First-principles data

niobium monophosphide (11-20) [P-6m2], 9.9 Å film; DFT-LDA; calculated band gap: 0.00 eV [measured: bulk NbP (I41md): band gap = 0 eV (a metal, no gap)]
2H-carborundum (10-10) [P6_3mc], 5.4 Å film, hydrogen-capped; r2SCAN meta-GGA; calculated band gap: 3.85 eV [measured: bulk SiC (2H, P63mc): band gap = 3.3 eV]